Simulation summary

[r2SCAN meta-GGA] WNi7 (space group P-6m2), [1-100] axis strained uniaxially by -3%: cell length a = 4.919 angstrom, unit-cell edge length c = 4.086 angstrom, calculated density = 11.28 g/cm³, average nearest-neighbor distance = 2.436 angstrom, shortest Ni–X distance (X in the first shell) = 2.417 angstrom, d_max from Ni to its first coordination shell = 2.599 angstrom
[r2SCAN meta-GGA] Pd6AlSb (space group P4/mmm): cell length a = 3.945 angstrom, unit-cell edge length c = 7.887 angstrom, calculated density = 10.65 g/cm³, average nearest-neighbor distance = 2.750 angstrom
[r2SCAN meta-GGA] Co3Si (space group P63/mmc), -1.5% uniaxial strain along [1-100]: cell length a = 4.843 angstrom, unit-cell edge length c = 3.920 angstrom, calculated density = 8.459 g/cm³, average nearest-neighbor distance = 2.411 angstrom, shortest Co–X distance (X in the first shell) = 2.410 angstrom, d_max from Co to its first coordination shell = 2.459 angstrom; vs observed: unstrained Co3Si (P63/mmc): a = 4.98, c = 4.07 Å (powder)
[r2SCAN meta-GGA] V3Mo5 (space group Im-3m): cell length a = 6.174 angstrom, calculated density = 8.925 g/cm³, average nearest-neighbor distance = 2.674 angstrom
[r2SCAN+D3(BJ)] C32H16O6 (space group P21/c), at 1 GPa: cell length a = 7.268 angstrom, unit cell dimension b = 6.931 angstrom, unit-cell edge length c = 20.59 angstrom, calculated density = 1.629 g/cm³, average nearest-neighbor distance = 1.179 angstrom, shortest C–X distance (X in the first shell) = 1.078 angstrom
[r2SCAN meta-GGA] YAgGa (space group C2/m): cell length a = 10.50 angstrom, unit cell dimension b = 4.507 angstrom, unit-cell edge length c = 7.187 angstrom, calculated density = 7.021 g/cm³, average nearest-neighbor distance = 2.741 angstrom, ∠(a, c) of the conventional cell = 132.2 deg
[r2SCAN meta-GGA] Ti6HfAl (space group P-6m2): cell length a = 5.909 angstrom, unit-cell edge length c = 4.682 angstrom, calculated density = 5.779 g/cm³, average nearest-neighbor distance = 2.893 angstrom
[r2SCAN meta-GGA] PbTe2 (space group Pa-3): cell length a = 7.743 angstrom, calculated density = 6.616 g/cm³, average nearest-neighbor distance = 2.932 angstrom
[r2SCAN meta-GGA] IrCo2Ni2 (space group P4/n): cell length a = 5.633 angstrom, unit-cell edge length c = 7.283 angstrom, calculated density = 12.29 g/cm³, average nearest-neighbor distance = 2.474 angstrom
[r2SCAN meta-GGA] Ca2N2I (space group C2/c): cell length a = 14.94 angstrom, unit cell dimension b = 4.108 angstrom, unit-cell edge length c = 6.687 angstrom, calculated density = 3.880 g/cm³, average nearest-neighbor distance = 2.074 angstrom, ∠(a, c) of the conventional cell = 101.3 deg
[HSE06 hybrid DFT] CuGa4AlTe8 (space group P-42m), [001] axis strained uniaxially by +3%: cell length a = 5.905 angstrom, unit-cell edge length c = 12.40 angstrom, calculated density = 5.338 g/cm³, average nearest-neighbor distance = 2.623 angstrom, shortest Al–X distance (X in the first shell) = 2.647 angstrom, d_max from Al to its first coordination shell = 2.647 angstrom
[r2SCAN meta-GGA] Mg4Rh2PtAu (space group R-3m), under biaxial strain of -0.5% in the (0001) plane: cell length a = 4.399 angstrom, unit-cell edge length c = 21.72 angstrom, calculated density = 9.515 g/cm³, average nearest-neighbor distance = 2.679 angstrom, shortest Rh–X distance (X in the first shell) = 2.675 angstrom, d_max from Rh to its first coordination shell = 2.742 angstrom